DFT results

Compound & Symmetry & measured & Theory & Remark & Result \\
\hline
double perovskite La$_2$MgTiO$_6$ & - & - & PBEsol & - & cell angle β 125.16 degrees \\
wolframite-type MgWO4 & P2/c & highest zone-centre phonon = 916.8 cm⁻¹ (wolframite, single crystal, Raman scattering) & PET-OMAD, harmonic, on a structure that the potential relaxed and DFT didn't & without LO-TO splitting & highest zone-center phonon frequency 897 cm⁻¹ \\
2H-SnS$_2$ & P$\bar{3}$m1, #164 & - & PBE+D3 & - & volume 22.6 Å³ per atom \\
chalcopyrite CuGaS$_2$ & - & a = 5.36 Å (298 K) & SCAN & - & lattice constant a 5.306 Å; lattice constant c 10.508 Å \\